| formula | symmetry | measured | functional | K_0 [GPa] |
|---|---|---|---|---|
| hexagonal Ir3Sc5 | P63/mcm | - | DFT (r2SCAN) | 115 |
| Hf2Tl2C | P63/mmc | - | DFT (r2SCAN) | 107 |
| CaC2 | R-3m | CaC2 (CaC2-I, tetragonal, I4/mmm): bulk modulus 62 GPa (powder, in situ high-pressure XRD) | r2SCAN+rVV10 | 76 |
| MnAlB | Cmcm | - | DFT (r2SCAN) | 128 |
| hexagonal Ge4MoTi | P6222 | - | DFT (r2SCAN) | 150 |
| monoclinic bismuth dioxide | C2/c | - | r2SCAN+D4 | 88 |
| orthorhombic Be2S2SeZn | Cmc21 | - | r2SCAN+rVV10 | 87 |
| tetragonal HfNO3P | P41 | - | DFT (r2SCAN) | 228 |